Computed values

r2SCAN run on ordered Ge0.25Si0.75 (P-4m2) (remark: without LO-TO splitting) finished: top optical phonon = 495 cm⁻¹ [lab value: Ge0.25Si0.75 (diamond-type random alloy, Fd-3m): highest zone-centre phonon = 502 cm⁻¹ (film, 300 K, Raman scattering)]
PBEsol run on MgSe (P21/m), at 1.5 GPa (remark: without LO-TO splitting) finished: top optical phonon = 363 cm⁻¹
r2SCAN run on Br4GeNa2 (Cmmm) (remark: without LO-TO splitting) finished: top optical phonon = 199 cm⁻¹
HSE06 run on ZrAl3-type Pd3In (I4/mmm), -1% biaxial strain in the (100) plane (remark: without LO-TO splitting) finished: top optical phonon = 206 cm⁻¹
PBEsol run on Cl6CsNb (R-3), at 4 GPa (remark: without LO-TO splitting) finished: top optical phonon = 379 cm⁻¹
HSE06 run on L12 Pt3In (Pm-3m), +2.25% uniaxial strain along [111], other dimensions held (remark: without LO-TO splitting) finished: top optical phonon = 176 cm⁻¹
PET-OMat-S (machine-learned potential) run on AlAs2B3P2 (P3m1), +2% biaxial strain in the (0001) plane, other dimensions held (remark: without LO-TO splitting) finished: top optical phonon = 712 cm⁻¹
PET-OMat-S (machine-learned potential) run on NbMoAg2Al4 (P-4m2) (remark: without LO-TO splitting) finished: top optical phonon = 367 cm⁻¹
HSE06 run on reidite (O4SiZr), +2.4% biaxial strain in the (001) plane, other dimensions held (remark: without LO-TO splitting) finished: top optical phonon = 834 cm⁻¹ [lab value: unstrained O4SiZr (I41/a): highest zone-centre phonon = 887 cm⁻¹ (298 K, Raman)]
PBEsol run on SnGeO4 (I-4m2), at 5 GPa (remark: without LO-TO splitting) finished: top optical phonon = 817 cm⁻¹
PBEsol run on NaLuBi2O6 (R3) (remark: without LO-TO splitting) finished: top optical phonon = 527 cm⁻¹
r2SCAN run on Cu8Ru (I4/mmm), at 6 GPa (remark: without LO-TO splitting) finished: top optical phonon = 253 cm⁻¹
LDA run on NbRh (Pm-3m) (remark: without LO-TO splitting) finished: top optical phonon = 60 cm⁻¹
PBEsol run on BiOSbSr4 (I4mm) (remark: without LO-TO splitting) finished: top optical phonon = 279 cm⁻¹
PET-OMat-S (machine-learned potential) run on Mo3Ni (Pm-3n) (remark: without LO-TO splitting) finished: top optical phonon = 286 cm⁻¹
PBEsol run on Hf2O8SnV (Cmm2) (remark: without LO-TO splitting) finished: top optical phonon = 778 cm⁻¹
PBEsol run on Lu5O12ScW (P1), on the lattice of YLu5WO12 (remark: without LO-TO splitting) finished: top optical phonon = 778 cm⁻¹
HSE06 run on Ba4OTe3 (Pm-3m) (remark: without LO-TO splitting) finished: top optical phonon = 129 cm⁻¹
PBEsol run on NiPt2Ta (I4/mmm) (remark: without LO-TO splitting) finished: top optical phonon = 199 cm⁻¹
PET-MAD-S 1.6+D3(BJ) (machine-learned potential) run on ScInN2 (R3m), -1.5% biaxial strain in the (0001) plane, other dimensions held (remark: without LO-TO splitting) finished: top optical phonon = 607 cm⁻¹
PET-OMAD-S (machine-learned potential) run on scheelite-type CaO4W (remark: without LO-TO splitting) finished: top optical phonon = 898 cm⁻¹ [lab value: highest zone-centre phonon = 910 cm⁻¹ (spontaneous Raman)]
PET-OMAD-S+D3(BJ) (machine-learned potential) run on In2Se5S (P1), +2% uniaxial strain along [001] (remark: without LO-TO splitting) finished: top optical phonon = 298 cm⁻¹
PBEsol run on ordered K0.5Na0.5F (R-3m) (remark: without LO-TO splitting) finished: top optical phonon = 486 cm⁻¹
MACE-MPA-0 (machine-learned potential) run on AgCaNi2Zn2 (P-3m1) (remark: without LO-TO splitting) finished: top optical phonon = 190 cm⁻¹